| crystal | space group | method | elastic constant C33 [GPa] | elastic constant C44 [GPa] | elastic constant C66 [GPa] | measured |
|---|---|---|---|---|---|---|
| zinc-blende ZnS | F-43m | revPBE+D3 | 103 | 46.0 | 46.0 | C44 = 44.6 GPa (cubic) |
| half-Heusler CoZrSb | - | OFR2 | 291 | 71.6 | 71.6 | - |
| zinc-blende BP | F-43m | rev-vdW-DF2 | 340 | 185 | 185 | C44 = 160 GPa (zincblende, 298 K, Brillouin scattering) |
| theta-copper dialuminide | No. 140 | vdW-DF2 | 143 | 13.3 | 27.2 | - |
| antifluorite magnesium germanide | No. 225 | r2SCAN meta-GGA | 124 | 48.5 | 48.5 | C44 = 46.5 GPa (sound velocities) |
| skutterudite Ru4LaSb12 | - | optB88-vdW | 186 | 38.4 | 38.4 | - |
| mcconnellite (cuprous chromite) | - | r2SCAN0 | 520 | 27.6 | 94.0 | C33 = 470 GPa (experimental value quoted from Aktas et al.) |
| NaNO2 | Imm2 | r2SCAN+rVV10 | 79.2 | 16.2 | 9.0 | - |